WC gives orthorhombic InTe (space group No. 58) (remark: without LO-TO splitting) a highest Γ-point phonon frequency of 171 cm-1.
r2SCAN predicts that FeAs2 (space group Pnnm) (remark: without LO-TO splitting) has a highest Γ-point phonon frequency of 338 cm-1.
CHGNet 0.3.0 (machine-learned potential) gives cubic VN (space group No. 225) (remark: without LO-TO splitting) a highest Γ-point phonon frequency of 213 cm-1.
PET-OMAD-S (machine-learned potential) predicts that HfMo2N3 (space group P-3m1) (remark: without LO-TO splitting) has a highest Γ-point phonon frequency of 605 cm-1.
MACE-MPA-0 (machine-learned potential) gives tetragonal Ga₂Al₂NSb₃ (space group No. 115) (remark: doubtful: it relaxed to a cell whose proportions differ from the given one's by over 8%; without LO-TO splitting) a highest Γ-point phonon frequency of 368 cm-1.
PBE predicts that SnTiSi2O8 (space group Pmmm) (remark: without LO-TO splitting) has a highest Γ-point phonon frequency of 868 cm-1.
PBE predicts that cubic perovskite CsCaCl₃ (space group No. 221) ((110)-plane biaxial strain: -3%) (remark: without LO-TO splitting) has a highest Γ-point phonon frequency of 294 cm-1.
PET-OMat-S (machine-learned potential) predicts that Sn7C (space group P-43m) (-1.5% biaxial strain in the (001) plane) (remark: without LO-TO splitting) has a highest Γ-point phonon frequency of 410 cm-1.
PBEsol predicts that A15 Cr₃Ge (using the Cr₃Si cell parameters) (remark: without LO-TO splitting) has a highest Γ-point phonon frequency of 357 cm-1.
PBE gives cubic Ca₃CdF₈ (space group No. 221) (remark: without LO-TO splitting) a highest Γ-point phonon frequency of 380 cm-1.
PBE gives cubic Sr₂HfSnO₆ (space group No. 225) (remark: without LO-TO splitting) a highest Γ-point phonon frequency of 789 cm-1.
PBE predicts that tetragonal MgZnF₄ (space group No. 113) (remark: without LO-TO splitting) has a highest Γ-point phonon frequency of 490 cm-1.
r²SCAN+rVV10 gives ZrSi (space group Fm-3m) (remark: without LO-TO splitting) a highest Γ-point phonon frequency of 355 cm-1.
LDA predicts that TiAl (space group P-6m2) (-3% biaxial strain in the (0001) plane, other dimensions held) (remark: without LO-TO splitting) has a highest Γ-point phonon frequency of 372 cm-1.
r2SCAN predicts that tetragonal LaTaO₄ (space group No. 115) (remark: without LO-TO splitting) has a highest Γ-point phonon frequency of 657 cm-1. In the lab, LaTaO4 (P21/c) shows a highest zone-centre phonon of 832 cm⁻¹ (polycrystal, 97.5% dense, infrared reflectivity fit).
MACE-MPA-0 (machine-learned potential) predicts that hexagonal MoSiC₂ (space group No. 186) (remark: without LO-TO splitting) has a highest Γ-point phonon frequency of 659 cm-1.
PBEsol predicts that hexagonal InTaC₂ (space group No. 186) (remark: without LO-TO splitting) has a highest Γ-point phonon frequency of 854 cm-1.
PBEsol gives rutile NiF₂ ((001)-plane biaxial strain: +3%) (remark: doubtful; without LO-TO splitting) a highest Γ-point phonon frequency of 385 cm-1.
PBEsol gives SiP2O7 (space group P63/m) (+3% biaxial strain in the (0001) plane, other dimensions held) (remark: without LO-TO splitting) a highest Γ-point phonon frequency of 1228 cm-1. Experiment gives unstrained SiP2O7 (cubic, Pa-3) a highest zone-centre phonon of 1234 cm⁻¹ (polycrystal, Ag mode, Raman spectroscopy).
rVV10 gives hexagonal WMoTe₄ (space group No. 187) (uniaxial [11̄00] strain of +1.6%, laterally clamped) (remark: without LO-TO splitting) a highest Γ-point phonon frequency of 270 cm-1.
MEAM (force field) predicts that cubic MgAl₂ (space group No. 227) ((001)-plane biaxial strain: +0.75%) (remark: without LO-TO splitting) has a highest Γ-point phonon frequency of 408 cm-1.
PBEsol gives monoclinic GeSiN₂O (space group No. 9) (remark: without LO-TO splitting) a highest Γ-point phonon frequency of 982 cm-1.
PBE predicts that orthorhombic Sc₂GaN₃ (space group No. 71) (remark: without LO-TO splitting) has a highest Γ-point phonon frequency of 578 cm-1.
PET-MAD-S 1.6 (machine-learned potential) gives trigonal CdHgZn₂S₄ (space group No. 156) (remark: without LO-TO splitting) a highest Γ-point phonon frequency of 336 cm-1.
PBEsol predicts that Ga3AlN4 (space group R-3m) (remark: without LO-TO splitting) has a highest Γ-point phonon frequency of 709 cm-1.
GFN1-xTB (tight binding) gives SnGe7 (space group Pmm2) (remark: without LO-TO splitting) a highest Γ-point phonon frequency of 238 cm-1. When Ge0.875Sn0.125 (alloy, diamond cubic, biaxially strained, Fd-3m) is measured, the highest zone-centre phonon is 291.1 cm⁻¹ (film, 300 K, Raman spectroscopy).
SevenNet-l3i5 (machine-learned potential) predicts that orthorhombic CoNi₂TiAl₄ (space group No. 47) (remark: without LO-TO splitting) has a highest Γ-point phonon frequency of 405 cm-1.
PET-OMAD-S (machine-learned potential) predicts that ZrSn2PtSe8 (space group C2/m) (remark: without LO-TO splitting) has a highest Γ-point phonon frequency of 231 cm-1.
PBEsol predicts that cubic AlGa₃P₄ (space group No. 215) ((001)-plane biaxial strain: +2.4%) (remark: without LO-TO splitting) has a highest Γ-point phonon frequency of 417 cm-1.
PBEsol gives tetragonal KLiTe (space group No. 129) ((001)-plane biaxial strain: +1%) (remark: without LO-TO splitting) a highest Γ-point phonon frequency of 343 cm-1.
PBE gives hexagonal HfZrN₂ (space group No. 187) (remark: without LO-TO splitting) a highest Γ-point phonon frequency of 632 cm-1.
PBEsol predicts that cubic Ba₂PbTiO₆ (space group No. 225) (remark: without LO-TO splitting) has a highest Γ-point phonon frequency of 721 cm-1.